DFT results

When the neutral Ta vacancy (V_Ta) (next to 4 Mo and 4 Ta) in Ta₃Mo (Fm-3m, no. 225) (32-atom host supercell) is calculated with PBEsol, the density of states within about 0.4 eV of the Fermi level is 1.007 states/eV per atom. When SrMg₆Ga₂ (P4/mmm, no. 123) is calculated with r2SCAN, the density of states within about 0.4 eV of the Fermi level is 0.362 states/eV per atom. We ran HISS on CaCuSn (Pnma, no. 62) and found that its density of states within about 0.4 eV of the Fermi level is 0.331 states/eV per atom. We ran HSE06 on a P dopant on a Si site (P_Si) (site 7 of 7) in SiC (silicon carbide) (Cm, no. 8) (x_P = 7.14%) and found that its density of states within about 0.4 eV of the Fermi level is 0.089 states/eV per atom. When V₄Mo₃Co (P4/mmm, no. 123) is calculated with r2SCAN+rVV10, the density of states within about 0.4 eV of the Fermi level is 0.799 states/eV per atom, the spin polarisation near the Fermi level is 20.73 % and the largest spin moment on one atom is 1.520 μB. When a Si dopant on a Ge site (Si_Ge) (9-fold site) in Pd₃Ni₄Ge₄ (Imm2, no. 44) (substituted fraction x = 1/12) is calculated with rev-vdW-DF2, the density of states within about 0.4 eV of the Fermi level is 0.420 states/eV per atom. We ran r2SCAN+D3(BJ)+SOC on BaCaMg (C2/m, no. 12) and found that its density of states within about 0.4 eV of the Fermi level is 1.171 states/eV per atom. When ScFeO₃ (Pnma, no. 62) is calculated with GAM, the density of states within about 0.4 eV of the Fermi level is 0.311 states/eV per atom, the spin polarisation near the Fermi level is -59.11 % and the largest spin moment on one atom is 4.022 μB. As measured, ScFeO3 (R3c) has an ordered moment of 3.71 μB (for Fe, roughly, at 5 K). We ran r2SCAN on a S dopant on a N site (S_N) in Mn₃SnN (Pm-3m, no. 221) (substituted fraction x = 1/7) and found that its density of states within about 0.4 eV of the Fermi level is 0.651 states/eV per atom, its spin polarisation near the Fermi level is -54.25 %, its net spin moment of the cell is 71.69 μB and its largest spin moment on one atom is 3.325 μB. We ran HSE06 on Pt substituting for Cu (site 2 of 2) in SrCu (P63/mmc) (1 in 16) and found that its density of states within about 0.4 eV of the Fermi level is 0.469 states/eV per atom. We ran HSE06 on a Hf dopant on a Ti site (Hf_Ti) in Ti₂InN MAX phase (substituted fraction x = 1/16) (remark: doubtful: the cell isn't fully relaxed) and found that its density of states within about 0.4 eV of the Fermi level is 0.386 states/eV per atom. We ran r2SCAN on B2 TiCo (Pm-3m, no. 221) and found that its density of states within about 0.4 eV of the Fermi level is 0.641 states/eV per atom, its spin polarisation near the Fermi level is 63.45 % and its largest spin moment on one atom is 1.389 μB. When the neutral Cu vacancy (V_Cu) (next to 4 Al, 7 Cu and 3 Ru) in Ru₂Cu₇Al₃ (P3m1, no. 156) (36-atom host supercell) is calculated with MS1, the density of states within about 0.4 eV of the Fermi level is 0.487 states/eV per atom. When the neutral Ti self-interstitial (Tiᵢ) in HfTi₄Se₈Te₂ (P-3m1, no. 164) (45-atom host supercell) is calculated with rVV10, the density of states within about 0.4 eV of the Fermi level is 0.546 states/eV per atom. When Au substituting for Pd (site 1 of 3) in La2Pd4As3P (P-4m2) (1 in 16) is calculated with HSE06, the density of states within about 0.4 eV of the Fermi level is 0.267 states/eV per atom. When Ni substituting for Cu (8-fold site) in Ag5Cu4 (I4/mmm) (6.25% Ni) is calculated with vdW-DF-cx, the density of states within about 0.4 eV of the Fermi level is 0.328 states/eV per atom. We ran r2SCAN on neutral In on the Ni site (In_Ni) (site 4 of 4) in Ni₉In₂Sb (P4/mmm, no. 123) (48-atom host supercell) and found that its density of states within about 0.4 eV of the Fermi level is 0.692 states/eV per atom, its spin polarisation near the Fermi level is -20.19 %, its net spin moment of the cell is 3.202 μB and its largest spin moment on one atom is 0.269 μB. We ran PBEsol on Zr substituting for V in Ta2VMoC2 (P3m1) (1 in 4) (remark: doubtful: the average over energy may be far from the value at the Fermi level itself, and can even change the other way) and found that its density of states within about 0.4 eV of the Fermi level is 0.430 states/eV per atom. When Mn substituting for Mg (next to 5 Au, 3 In and 6 Mg) in Mg4Au3In (R-3m) (6.25% Mn) is calculated with mBEEF, the density of states within about 0.4 eV of the Fermi level is 0.294 states/eV per atom, the spin polarisation near the Fermi level is -9.35 %, the net spin moment of the cell is 3.846 μB and the largest spin moment on one atom is 4.087 μB. When a Cd dopant on a Hf site (Cd_Hf) (4-fold site) in Hf₃Si₂ (P4/mbm, no. 127) (x_Cd = 8.33%) is calculated with r2SCAN+rVV10, the density of states within about 0.4 eV of the Fermi level is 0.479 states/eV per atom. We ran r2SCAN on a Zn dopant on an In site (Zn_In) in Au₅InGe (P4/mmm, no. 123) (substituted fraction x = 1/4) and found that its density of states within about 0.4 eV of the Fermi level is 0.306 states/eV per atom. When Hf substituting for Ta (11-fold site) in TaRuB (Pmma) (1 in 12) is calculated with PBEsol (remark: doubtful: the cells may differ in a second way, such as a distortion that only some of them made, so their differences needn't come from the stated change), the density of states within about 0.4 eV of the Fermi level is 0.462 states/eV per atom. When a neutral Ge interstitial in La8GeSe4S3 (R-3m) (32-atom cell) is calculated with HSE06, the density of states within about 0.4 eV of the Fermi level is 0.357 states/eV per atom. When a Ti dopant on a Zr site (Ti_Zr) (13-fold site) in Zr₆FeSb₂ (P-62m, no. 189) (x_Ti = 2.78%) is calculated with r2SCAN+SOC, the density of states within about 0.4 eV of the Fermi level is 0.910 states/eV per atom. We ran TM on Ca₈PdAu₅ (I-4, no. 82) and found that its density of states within about 0.4 eV of the Fermi level is 0.530 states/eV per atom. When a neutral Pt interstitial in Pt2AgGa (P4/mmm) (32-atom cell) is calculated with r2SCAN+SOC, the density of states within about 0.4 eV of the Fermi level is 0.276 states/eV per atom. We ran LDA on a Zn dopant on an Au site (Zn_Au) (site 6 of 7) in Au₁₃Cu₂ (P-1, no. 2) (substituted fraction x = 1/26) and found that its density of states within about 0.4 eV of the Fermi level is 0.279 states/eV per atom. We ran BEEF-vdW on a neutral In vacancy (11-fold site) in MgIn8Bi6 (R-3) (30-atom cell) and found that its density of states within about 0.4 eV of the Fermi level is 0.406 states/eV per atom. We ran r2SCAN on neutral Ti on the Pt site (Ti_Pt) in TiPtCuAl (F-43m, no. 216) (32-atom host supercell) and found that its density of states within about 0.4 eV of the Fermi level is 0.622 states/eV per atom. We ran PBEsol on Hf2ZrFe6Al3 (Immm) and found that its density of states within about 0.4 eV of the Fermi level is 1.015 states/eV per atom, its spin polarisation near the Fermi level is -47.37 %, its shear modulus (Hill average) is 100.8 GPa, its Young's modulus (Hill average) is 255.7 GPa, its highest zone-centre vibration of the computed cell is 330.7 cm⁻¹ and its largest spin moment on one atom is 0.523 μB. When PdTe (palladium monotelluride) (R-3m, no. 166) is calculated with r2SCAN+rVV10, the density of states within about 0.4 eV of the Fermi level is 0.489 states/eV per atom. We ran r2SCAN+D3(BJ) on Mg₈Ag₂In (Imm2, no. 44) and found that its density of states within about 0.4 eV of the Fermi level is 0.305 states/eV per atom.